Compound & Space group & Case & Functional & Average volume per atom [Å3/atom] & measured \\
\hline
GeTiO$_{4}$ & #164 & - & rigid-ion Morse (force field) & 22.0 & - \\
wurtzite BP & - & - & PW91 & 12.0 & BP (F-43m): volume 11.77 Å³/atom (diffraction) \\
ordered BaSn$_{0.5}$Ge$_{0.5}$F$_{6}$ & #12 & - & BLYP & 16.0 & - \\
LaIrSi$_{3}$ & #107 & -2.25% biaxial strain parallel to (110) & AM05 & 17.2 & unstrained LaIrSi3 (I4mm): volume 17.99 Å³/atom (diffraction) \\